{"compound": "orthorhombic indium orthovanadate", "method": "GGA-PBE", "formation energy [eV/atom]": -2.05}
{"compound": "orthorhombic RbCuZrS3", "space_group": "No. 63", "lab value": "a = 3.76 Å (single crystal, 293 K, single-crystal X-ray diffraction, on the paper's own axes)", "method": "GGA-PBEsol", "lattice constant a [Å]": 3.716, "lattice constant b [Å]": 14.581, "lattice constant c [Å]": 9.697}
{"compound": "C15 HfCo2", "lab value": "formation enthalpy = -118.2 kJ/mol (298 K, direct synthesis calorimetry)", "method": "optB86b-vdW", "formation energy [eV/atom]": -0.39}
{"compound": "C15 LaRu2", "lab value": "volume = 19.49 Å³/atom (diffraction)", "method": "PBE+D3", "volume [Å³/atom]": 18.5}
{"compound": "monoclinic NiSO4·H2O", "space_group": "No. 15", "lab value": "bulk modulus = 60 GPa (monoclinic kieserite type (alpha), high-pressure crystallography)", "method": "LDA", "bulk modulus [GPa]": 83}
{"compound": "rock-salt europium monoselenide", "lab value": "zone-centre TO phonon = 134 cm⁻¹ (cubic, 2 K, IR measurement)", "method": "HSE", "TO phonon at Γ [cm⁻¹]": 119}
{"compound": "γ-caesium lead triiodide", "lab value": "formation enthalpy = -538.9 kJ/mol (solution calorimetry in DMSO)", "method": "HSE", "formation energy [eV/atom]": -1.14}
{"compound": "NiNb2O6", "space_group": "Pbcn", "lab value": "a = 14.023, b = 5.677, c = 5.018 Å (columbite, orthorhombic, 300 K, Pbcn setting, powder XRD, on the paper's own axes)", "method": "r²SCAN+D3", "lattice constant a [Å]": 13.998, "lattice constant b [Å]": 5.665, "lattice constant c [Å]": 5.001}
{"compound": "monoclinic Na2CdGe2S6", "space_group": "No. 9", "method": "r²SCAN-L", "formation energy [eV/atom]": -0.79}
{"compound": "tetragonal Y2Fe14B", "space_group": "No. 136", "lab value": "volume = 13.54 Å³/atom (diffraction)", "method": "r²SCAN+D4", "volume [Å³/atom]": 13.3}
{"compound": "ErBiW2O9", "space_group": "Pnma", "method": "BEEF-vdW", "formation energy [eV/atom]": -2.35}
{"compound": "orthorhombic strontium bismuth niobium oxide", "lab value": "band gap = 3.43 eV (powder, UV-visible absorption edge)", "method": "HSE", "calculated band gap [eV]": 3.81}
{"compound": "monazite cerous phosphate", "lab value": "formation enthalpy = -1942.6 kJ/mol (monazite, 298 K)", "method": "optB88-vdW", "formation energy [eV/atom]": -3.14}
{"compound": "wolframite nickel tungsten oxide", "method": "r²SCAN+U", "remark": "in its own antiferromagnetic order", "magnetic moment [μB/atom]": 0.00}
{"compound": "monoclinic CsBa2SnS4Cl", "space_group": "No. 14", "lab value": "volume = 30.44 Å³/atom (153 K, diffraction)", "method": "r²SCANh", "volume [Å³/atom]": 31.4}
{"compound": "beta-cadmium diphosphide", "method": "revPBE", "formation energy [eV/atom]": -0.16}